cubic perovskite LAO, at 2 GPa; PBEsol; volume 10.6 Å^3/atom; vs experiment: LaAlO3 (Pm-3m) at ambient pressure: volume 11.08 Å³/atom (diffraction)
Zr2CN (R-3m); PET-OMAD-S (machine-learned potential); volume 12.2 Å^3/atom
Ge2Si3 (Cm), at 1 GPa; Tersoff (force field); volume 20.8 Å^3/atom
Pt4GeSi3 (Pm, #6), +1.6% uniaxial strain parallel to [010]; PBE; volume 15.8 Å^3/atom
W2SSe3 (P2/m, #10), (001)-plane biaxial strain: -1%; MACE-MPA-0+D3(BJ) (machine-learned potential); volume 19.6 Å^3/atom
Te (tellurium) (Pm-3m, #221); PBEsol; volume 31.1 Å^3/atom; vs experiment: Te (P3221): volume 33.77 Å³/atom (diffraction)
AlInGa4As6 (Cm), +2.4% biaxial strain in the (001) plane; PBE; volume 26.0 Å^3/atom
Cs4AsF (R-3m, #166); PBE+D3(BJ); volume 41.5 Å^3/atom
TaPtS4 (P2/m, #10); PBE+D3(BJ); volume 19.1 Å^3/atom
W4Se3Te5 (Pm, #6); r²SCAN+D3(BJ); volume 24.0 Å^3/atom
CaB2SnO6 (R-3), -1.5% biaxial strain in the (10-10) plane; PBE; volume 11.2 Å^3/atom; vs experiment: unstrained CaB2SnO6 (R-3): volume 10.96 Å³/atom (diffraction)
Ga2O3 (P3121); PBE; volume 14.0 Å^3/atom; vs experiment: Ga2O3 (C2/m): volume 10.44 Å³/atom (273 K, diffraction)
zinc-blende InP (F-43m), -1.2% biaxial strain in the (110) plane; Vashishta (force field); volume 24.9 Å^3/atom; vs experiment: unstrained InP (F-43m): volume 25.27 Å³/atom (diffraction)
Ni9HgTl2 (I4mm); PBE; volume 13.4 Å^3/atom
Zr4Al3C6 (P63/mmc, #194), at 2.5 GPa; PBEsol; volume 12.0 Å^3/atom
SnCd4STe4 (R3m, #160); rev-vdW-DF2; volume 27.2 Å^3/atom